* NiCoTiSi6 [P3m1], under uniaxial strain of +2% in the [11-20] direction: GGA-PBE length of lattice vector a 3.683 angstrom, lattice constant c 10.83 angstrom, crystal density 4.298 g/cm3, avg. NN distance rNN 2.335 angstrom, minimum distance from Ti to its nearest neighbors 2.611 angstrom, longest center-to-vertex distance in the Ti coordination polyhedron 2.842 angstrom
* ZnSnS2 [P-6m2]: rev-vdW-DF2 length of lattice vector a 3.835 angstrom, lattice constant c 17.18 angstrom, crystal density 3.769 g/cm3, avg. NN distance rNN 2.439 angstrom, minimum distance from S to its nearest neighbors 2.240 angstrom, longest center-to-vertex distance in the S coordination polyhedron 2.800 angstrom
* Ga2BSb3 [P3m1], at p = 1.5 GPa: r²SCAN length of lattice vector a 4.102 angstrom, lattice constant c 10.16 angstrom, avg. NN distance rNN 2.453 angstrom, mean distance between the Sb site and its first-shell neighbors 2.511 angstrom
* ordered W0.5Mo0.5S2 [R3m], +2.4% equibiaxial strain in (0001): GFN1-xTB (tight binding) conduction-band effective mass 0.79 mₑ
* AgCs3O [P63/mmc]: LDA incompressibility 13 GPa
* titanium orthosilicate [Cmmm], -1.5% equibiaxial strain in (001): PET-MAD-S 1.6+D3(BJ) (machine-learned potential) strain energy 6.130 meV per atom, mean in-plane stress (negative in compression) -7.511 GPa
* rhombohedral perovskite mercury titanate [R-3c]: LDA computed bandgap energy 1.4 eV
* AlAuCu2 [Fm-3m], at p = 5 GPa: GGA-PBEsol lowest zone-center optical phonon frequency (negative if imaginary) 168.1 cm⁻¹
* aluminium thiophosphate [P-42c]: GW (G0W0 from PBE) computed bandgap energy 4.0 eV
* Zr2CaSrO6 [P4/mmm]: GGA-PBE (remark: without LO-TO splitting) highest phonon wavenumber at q = 0 (without LO–TO splitting) 811 cm⁻¹
* ordered Ge0.75Si0.25 [P-4m2], -3% equibiaxial strain in (100): GGA-PBEsol lowest zone-center optical phonon frequency (negative if imaginary) 72.39 cm⁻¹
* HfAl2CaO6 [I-42m]: HSE06@PBE computed minimum direct band gap 4.988 eV
* PtZrS2Se2, sheet, strained +0.8% along both in-plane axes: HSE06@PBE computed bandgap energy 1.3 eV
* MnP-type palladium monosilicide: GGA-PBE V/N 15 Å³/atom; vs experimental value: volume 14.65 Å³/atom (diffraction)
* As2Te2S [R3m]: rev-vdW-DF2 ΔEf -0.1 eV atom⁻¹
* anatase-type tin(IV) oxide [I41/amd], -3% equibiaxial strain in (100): GGA-PBE (remark: doubtful) harmonic mean of the directional hole effective masses 2.802 mₑ
* CaMg2Bi2 [P-3m1]: GGA-PBEsol V/N 29 Å³/atom; vs experimental value: volume 29.57 Å³/atom (173 K, diffraction)
* MoWS2Se2 [P-6m2], +3% equibiaxial strain in (0001): r²SCAN (remark: doubtful: the gap is so narrow that the bands may be crossed or inverted) computed bandgap energy 0.1 eV; vs experimental value: MoWS2Se2 (alloy, P63/mmc): optical gap 1.74 eV (nanostructure, UV-Vis absorbance)
* Al3Ga2As4Sb [R3m]: LAK computed bandgap energy 0.9 eV
* zinc-blende Si0.5Ge0.5 [F-43m]: GFN1-xTB (tight binding) V/N 23 Å³/atom
* W3MoS4Se4 [P3m1], -3% biaxial strain in the (0001) plane: GGA-PBEsol (remark: doubtful) harmonic mean of the directional hole effective masses 0.768 mₑ
* ordered Hf0.2Zr0.8N [R-3m], +2% equibiaxial strain in (0001): PET-OMat-S (machine-learned potential) strain energy 11.43 meV per atom, mean in-plane stress (negative in compression) 7.590 GPa
* nitratine (NaNO3) [R-3c], -3% biaxial strain in the (0001) plane, other dimensions held: HSE03 computed bandgap energy 4.7 eV
* GeO2 [P63/mmc]: GGA-PBEsol crystal density 2.779 g/cm3, avg. NN distance rNN 1.719 angstrom, length of lattice vector a 5.614 angstrom, lattice constant c 9.164 angstrom, average distance from the Ge site to its 4 nearest neighbors 1.719 angstrom; vs experimental value: GeO2 (α, tetragonal, P42/mnm): density 6.239 g/cm³ (293 K)